DFT results

| formula | symmetry | case | functional | result | observed |
|---|---|---|---|---|---|
| Mg6AuAg | #123 | P4/mmm order with 67% unlike pairs | MACE-MPA-0 (machine-learned potential) | relative energy vs. the P4/mmm ordering with 33% heteroatomic pairs 1.936 meV atom⁻¹ | - |
| In8Te2Se3S3 | #6 | +0.5% biaxial strain in the (001) plane | PBE+D3(BJ) | maximum first-shell bond length around sulfur 2.576 Å; strain component in the direction normal to (001) -0.403 % | - |
| monoclinic BaBiO3 | #12 | - | GGA-PBE | heat of formation -1.78 eV atom⁻¹ | - |
| zincblende AlN | - | - | PET-OMAD-S+D3(BJ) (machine-learned potential) | average volume per atom 10.3 Å³/atom | AlN (P63mc): volume 10.43 Å³/atom (diffraction) |
| GeS2 | P42/nmc | - | PBE+D3(BJ) | G_Hill 18.39 GPa; Hill-averaged Young's modulus 46.66 GPa; energy relative to the I-42d phase 21.20 meV atom⁻¹ | GeS2 (amorphous): shear modulus 8.9 GPa, Young's modulus 20 GPa |
| γ-Si3N4 | - | - | SCAN | calculated bandgap 3.91 eV | band gap 4.8 eV (c (cubic)) |
| ZrCl4 | P2/c | at 4 GPa | r2SCAN+D3(BJ) | average volume per atom 23.2 Å³/atom | ZrCl4 (P2/c) at ambient pressure: volume 27.82 Å³/atom (diffraction) |
| NbMo2WS8 | #187 | - | LDA | average volume per atom 17.1 Å³/atom | - |
| InP | - | -1% uniaxial strain along [111] | PBE+D3(BJ) | average volume per atom 25.6 Å³/atom | unstrained InP (F-43m): volume 25.03 Å³/atom (diffraction) |
| ScGa4Al3N8 | #6 | -2% uniaxial strain along [100] | GGA-PBEsol | mh* (harmonic average over directions) 0.705 m_0; E_strained − E_unstrained 3.668 meV atom⁻¹; uniaxial stress (+ tensile, − compressive) -5.052 GPa | - |
| ordered Sn0.25Si0.75 | #51 | on the lattice of GeSi3 | r²SCAN | mean nearest-neighbor separation 2.331 Å; Sn-site bond length averaged over the 4 nearest neighbours 2.581 Å | - |
| KSn2AsBr2 | #187 | - | GGA-PBEsol | lattice constant a 4.153 Å; c-axis lattice parameter 12.00 Å; mass per unit volume 4.735 g/cc; mean nearest-neighbor separation 3.062 Å | - |